Computed values

| compound | space group | case | theory | result | observed |
|---|---|---|---|---|---|
| CsBa2PI2 | P-6m2, #187 | - | optB86b-vdW | hole mass (harmonic mean over directions) 2.210 m_e | - |
| CuPt-ordered In0.5Ga0.5As | - | (0001) biaxial strain, ε = +2.4% | LAK | calculated band gap 0.20 eV | In0.5Ga0.5As (alloy, F-43m): band gap = 0.72 eV (polycrystal, 300 K, direct, n = 5e16 to 2.5e18 cm-3, photoconductivity) |
| rock salt mercury(II) sulfide | - | - | CHGNet 0.3.0 (machine-learned potential) | volume 21.7 Å³/atom | HgS (F-43m): volume = 25.05 Å³/atom (diffraction) |
| ordered Mg0.5Zn0.5GeO3 | R3, #146 | - | HSE06@PBE | calculated band gap 4.51 eV | - |
| Cs5NaSe3 | P-62m | - | DFT-PBEsol | formation energy -0.96 eV/atom | - |
| marcasite-type cobalt diselenide | - | - | DFT (r2SCAN) | magnetic moment 0.33 μB/atom | - |
| Co2NiCu | R3m, #160 | (10-10) biaxial strain, ε = +1.6% | AM05 | density of states within about 0.2 eV of the Fermi level 0.906 states/eV per atom; mean Fermi velocity 3.177 10⁵ m/s; spin polarisation near the Fermi level -60.03 %; largest spin moment on one atom 1.589 μB | - |
| ordered WGe0.5Si1.5 | Pm, #6 | - | DFT (r2SCAN) | lattice constant a 4.563 Å; lattice constant b 4.586 Å; lattice constant c 7.933 Å; density 10.49 g/cm³; mean distance to the nearest neighbour 2.592 Å; β of the conventional cell 90.29 ° | - |
| ordered Sn0.5Ge0.5O2 | Pmn2_1, #31 | +4.5% strain applied along the [100] axis | DFT-PBEsol | lattice constant a 3.204 Å; lattice constant b 9.086 Å; lattice constant c 4.510 Å; density 6.459 g/cm³; mean distance to the nearest neighbour 1.941 Å; shortest distance from Ge to its first shell of neighbours 1.850 Å | - |
| Ga4TeSeS2 | P3m1 | -0.8% biaxial strain in the (0001) plane | PBE+D3(BJ) | lattice constant a 3.744 Å; lattice constant c 15.90 Å; density 4.726 g/cm³; mean distance to the nearest neighbour 2.444 Å; shortest distance from Se to its first shell of neighbours 2.475 Å; longest distance from Se to its first shell of neighbours 2.475 Å | - |
| CuCo7 | P4/mmm, #123 | - | DFT (LDA) | density of states within about 0.2 eV of the Fermi level 1.227 states/eV per atom; spin polarisation near the Fermi level -69.84 %; largest spin moment on one atom 1.592 μB | - |
| Al3B4N7 | Cm, #8 | - | GLLB-SC | calculated band gap 5.35 eV | - |